ilmenite-type LN, Co(Li) defect, doped with 25% cobalt; DFT-r2SCAN; unit cell dimension a 5.215 Å; lattice constant c 14.06 Å; average distance from the dopant site to its 6 nearest neighbors 2.145 Å; change in average atomic volume -0.843 %
MgPb2S2Se (space group P3m1, no. 156), Sb(Se) defect, substitution level 1/4; DFT-r2SCAN; unit cell dimension a 4.098 Å; lattice constant c 10.28 Å; average distance from the dopant site to its 6 nearest neighbors 2.976 Å; change in average atomic volume 1.474 %
AuCoNa2O4 (space group Amm2, no. 38); DFT-r2SCAN (remark: not the ground state); unit cell dimension a 5.664 Å; b 3.547 Å; lattice constant c 11.03 Å
Cd2Pr (space group P6/mmm, no. 191); DFT-PBEsol; unit cell dimension a 5.103 Å; lattice constant c 3.065 Å; crystal density 8.788 g/cc; mean nearest-neighbor separation 2.986 Å; shortest interatomic distance 2.946 Å; vs measured: a = 5.045, c = 3.446 Å (powder X-ray diffraction)
ordered PtS0.5Se1.5, Al(Pt) defect (next to 6 Se) in a sheet, substitution level 1/12; DFT-r2SCAN; unit cell dimension a 3.607 Å; b 12.68 Å; vertical distance between the top and bottom atoms 2.915 Å; average distance from the dopant site to its 6 nearest neighbors 2.561 Å; per-atom area change ΔA/A0 -1.467 %
NSiTi2 (space group P63/mmc, no. 194); DFT-r2SCAN; unit cell dimension a 2.973 Å; lattice constant c 12.78 Å
Te6Zr5 (space group P-3m1, no. 164), Sb(Zr) defect (site 1 of 4), substitution level 1/15; DFT-r2SCAN; unit cell dimension a 12.05 Å; lattice constant c 7.108 Å; average distance from the dopant site to its 6 nearest neighbors 3.040 Å; change in average atomic volume 2.969 %
CrAu8 (space group I4/mmm); DFT-r2SCAN; unit cell dimension a 8.758 Å; lattice constant c 4.071 Å; crystal density 17.32 g/cc; mean nearest-neighbor separation 2.873 Å; shortest interatomic distance 2.861 Å
Ag5F8In (space group I-4, no. 82); DFT-r2SCAN; unit cell dimension a 7.119 Å; lattice constant c 7.281 Å
HfTa2Nb2C5 (space group C2/m); DFT-r2SCAN; unit cell dimension a 10.07 Å; b 4.500 Å; lattice constant c 7.119 Å
Heusler Co2GeMn, As(Mn) defect, substitution level 1/8; DFT-PBEsol; unit cell dimension a 5.674 Å; average distance from the dopant site to its 8 nearest neighbors 2.400 Å; change in average atomic volume 1.132 %
NaO6SrTa2 (space group Cmmm, no. 65); DFT-r2SCAN; unit cell dimension a 7.926 Å; b 7.941 Å; lattice constant c 4.007 Å